First-principles data

With DFT-HSE06, we obtain for AlSeSi in R-3m a calculated lowest direct bandgap of 2.41 eV and a calculated E_g (with SOC) of 1.91 eV. With r2SCAN+U, we obtain for Mn2FeTaO6 in R3 a density of 6.59 g cm⁻³ and an energy relative to competing phases of 29 meV per atom. Calculations on V₃Zn in Pm-3n with DFT-r2SCAN yield a net magnetization of 0.00 Bohr magnetons per atom. Calculations on Al₂S₄Sr in Fddd (temperature: 1200) with PET-MAD, by classical dynamics yield a mean linear thermal expansion coefficient from 300 to 1200 K by molecular dynamics with a universal interatomic potential of 15.3 ppm/°C. With a Pourbaix diagram (r2SCAN, with tabulated energies of ions and oxides), we obtain for Al₂CNb₃ in P4₁32 (pH: 7) an energy above the Pourbaix hull at pH = 7 and E = 1.23 V of 7.55 eV/atom, an atomic fraction lost to dissolution or gas evolution at pH 7 and 1.23 V (excluding O and H) of 17 % and a volume ratio of oxygen-containing solid products to the parent phase at pH 7 and 1.23 V of 2.1. Calculations on Hg₂MgSe₄Zn in I-4 with r2SCAN+rVV10 yield a net magnetization of 0.00 Bohr magnetons per atom. Calculations on CdC₄HO₄N₃·2H₂O in P2₁/c with r2SCAN+U, scaled to measurement yield a photoluminescence (PL) emission energy of divalent manganese from r2SCAN with a Hubbard U correction of 1.71 eV. Calculations on GdNaO₂ in I4₁/amd with DFT-r2SCAN yield a ΔH_f of -2.97 eV/atom.